Sc4AsSb2Bi (P2/m), pressurized to 1.5 GPa by r²SCAN -> volume 24 Å³/atom
CrPd6Zn (P4/mmm), FM configuration by AM05 -> volume 14 Å³/atom
MgZnSe2 (Pmc21) by r²SCAN -> mean electron effective mass 0.18 m_e
C4N5Se3 (P-1), -2% biaxial strain in the (001) plane by r²SCAN+rVV10 (remark: doubtful: the average over energy may be far from the value at the Fermi level itself, and can even change the other way) -> density of states within about 0.4 eV of the Fermi level 0.173 states/eV per atom
Si4GeSSe9 (Cm) by PET-OMat-S (machine-learned potential) (remark: doubtful: it includes the strain energy of another functional's geometry) -> formation energy -0.3 eV/atom
Ge3Te4 (R-3m), pressurized to 2 GPa by r²SCAN+rVV10 (remark: doubtful) -> density of states within about 0.2 eV of the Fermi level 0.479 states/eV per atom
Pb2FeTaO6 (P4/mmm) by mBEEF (remark: not the ground state; doubtful: the k-mesh, or the interpolation on it, may be too coarse) -> largest spin moment on one atom 4.127 μB; vs measured: Pb2FeTaO6 (alloy, R3m): ordered moment = 3.08 μB (for Fe, 10 K, neutron powder diffraction)
cyclohexasulfur (sulfur), pressurized to 8 GPa by HSE06+D3 -> volume 18 Å³/atom; vs measured: S (R-3) at ambient pressure: volume = 24.10 Å³/atom (diffraction)
Pb6S2SeTe3 (C2/m), ε_biax = +0.75% in the (001) plane by MN12-SX -> calculated smallest direct gap 1.352 eV, median energy of the optical transitions 3.078 eV
PbZnS2O8 (P-3) by MACE-MPA-0 (machine-learned potential) -> shear modulus (Hill average) 17.10 GPa, Young's modulus (Hill average) 45.10 GPa, elastic constant C11 69.12 GPa, elastic constant C12 17.94 GPa, elastic constant C13 33.05 GPa, elastic constant C33 70.44 GPa
Ti2W10Al3Cu (Fmm2), ε_biax = +3% in the (001) plane by HSE06 -> density of states within about 0.4 eV of the Fermi level 0.574 states/eV per atom, energy relative to the unstrained cell 40.50 meV/atom, mean in-plane stress, positive in tension 13.57 GPa
C3H5AuClN (P21/m), pressurized to 0.5 GPa by GW (G0W0@HSE06) -> calculated band gap 5.8 eV